First-principles data

crystal; space group; system; experimental value; method; remark; result
Al3InAs4; Pmm2; -; -; AFQMC; -; cohesive energy 3.700 eV per atom
GaInCu2SeTe3; P1; at 6 GPa; -; GGA-PBEsol; -; V/N 24.5 Å³ per atom
Pd3Ca2; Immm; -; -; PET-OMat-S (machine-learned potential); -; B_0 70 GPa
AlSc2O; P63/mmc; -; -; LDA; -; formation energy -1.92 eV per atom
β1-AlCu3; -; +2% uniaxial strain along [001], other dimensions held; -; EAM (force field); without LO-TO splitting; highest-frequency Γ mode without LO–TO splitting 256 1/cm
ZrNbS3Te; P3m1; -; -; OFR2; -; DOS near E_F (about ±0.2 eV) 0.569 states/eV per atom
GaHf2Ge3; R-3m; -; -; optB88-vdW; -; calculated band gap E_g 0.00 eV
Cd2K2OSe2; C2/m; -3% biaxial strain in the (010) plane; -; SevenNet-0 (machine-learned potential); -; lowest optical phonon frequency at Γ (imaginary shown as negative) 58.19 1/cm
Cd2Hg2Ba3As4; P-3m1; -; -; GGA-PBEsol; -; formation energy -0.67 eV per atom
HgW3; Pm-3n; -; -; HSE06; -; DOS near E_F (about ±0.2 eV) 0.210 states/eV per atom
SnSi2; P3m1; +2.4% biaxial strain in the (0001) plane; -; HSE06; -; calculated band gap E_g 0.48 eV
MoNb4Hf; Amm2; -; -; SevenNet-0 (machine-learned potential); -; "modulus of rigidity (Hill average) 10.71 GPa; aggregate Young's modulus Y (VRH) 31.47 GPa; max. Γ phonon freq. (computed cell) 165.8 1/cm; E_mix (ref. Hf5Mo and Nb5Mo, both Cmmm) 25.21 meV/atom; ν_VRH 0.470; polycrystalline longitudinal sound velocity 4.385 km s⁻¹"
InAg2Sm; I4/mmm; -; -; HISS; -; net magnetic moment μ 0.00 μ_B/atom
SnSrBr6; Fm-3m; -; -; r²SCAN; doubtful; hole effective mass (harmonic mean over directions) 1.710 m_e
RbLuTe2; P63/mmc; -; -; PET-MAD-S 1.6 (machine-learned potential); -; B_0 31 GPa
CrPb2O4; I4/mmm; -; -; PBEsol+SOC; -; "DOS near E_F (about ±0.2 eV) 0.399 states/eV per atom; maximum site-projected spin moment 1.916 μ_B; largest orbital moment magnitude on any atom 0.005 μ_B"
MgHe2TiF6; Fm-3m; -; -; r²SCAN+D3(BJ); doubtful; hole effective mass (harmonic mean over directions) 3.076 m_e
VSrNO2; Ima2; -; -; GGA-PBEsol; -; formation energy -2.23 eV per atom
Ga2ZnMgSr; I-4m2; -; -; MACE-MPA-0 (machine-learned potential); -; "elastic stiffness coefficient c44 33.96 GPa; ν_VRH 0.247; polycrystalline longitudinal sound velocity 4.080 km s⁻¹; transverse elastic wave velocity in the polycrystal 2.365 km s⁻¹; θ_D from elastic constants 275.6 K"
SnLa3; Pm-3m; -; -; PET-OMAD-S (machine-learned potential); -; "modulus of rigidity (Hill average) 20.70 GPa; aggregate Young's modulus Y (VRH) 54.15 GPa; elastic stiffness coefficient c11 67.55 GPa; elastic stiffness coefficient c12 36.65 GPa; elastic stiffness coefficient c44 25.19 GPa; max. Γ phonon freq. (computed cell) 109.0 1/cm"
SrZrCu2; P4/mmm; -; -; r²SCAN+SOC; -; "DOS near E_F (about ±0.2 eV) 0.825 states/eV per atom; Fermi velocity averaged over the Fermi surface 3.422 10⁵ m/s"
Sn4AsI5; C2/m; -; -; PET-OMat-S (machine-learned potential); -; formation energy -0.47 eV per atom
Sc2SrS4; I422; -; -; GGA-PBEsol; -; "lowest optical phonon frequency at Γ (imaginary shown as negative) 49.22 1/cm; ⟨ε_∞⟩ 5.848; polarization-averaged long-wavelength refractive index 2.418; refractive index difference n_e − n_o 0.214"
Hg5MgSe2Te4; Cm; at 2 GPa; -; PET-OMat-S+D3(BJ) (machine-learned potential); -; V/N 31.3 Å³ per atom
Ag2PAsO6; P-1; -; -; GGA-PBEsol; -; calculated band gap E_g 0.83 eV
SbRh3; Pm-3m; on the lattice of VRh3; -; r²SCAN; -; "avg. NN distance r_NN 2.668 Å; avg. NN distance at the Sb site (12 neighbors) 2.668 Å"
SnHfO4; I41/amd; -; -; GGA-PBEsol; -; V/N 12.8 Å³ per atom
NbTlBa2O6; I4/m; -; -; GGA-PBEsol; -; "unit cell dimension a 5.896 Å; length of lattice vector c 8.465 Å; mass density 7.539 g/cc; avg. NN distance r_NN 2.162 Å"
GaS; Pnnm; -; GaS (P63/mmc): volume 21.57 Å³/atom (diffraction); r²SCAN; -; V/N 22.8 Å³ per atom
Ru2SrGe2; I4/mmm; -; -; HISS; -; V/N 19.0 Å³ per atom
Zn2La2Ba; Cmmm; -; -; HSE12s; without LO-TO splitting; highest-frequency Γ mode without LO–TO splitting 165 1/cm
Mo3Ni; Pm-3n; -; -; PET-OMat-S (machine-learned potential); -; "modulus of rigidity (Hill average) 84.99 GPa; aggregate Young's modulus Y (VRH) 227.8 GPa; elastic stiffness coefficient c11 395.5 GPa; elastic stiffness coefficient c12 159.4 GPa; elastic stiffness coefficient c44 68.05 GPa; max. Γ phonon freq. (computed cell) 286.2 1/cm"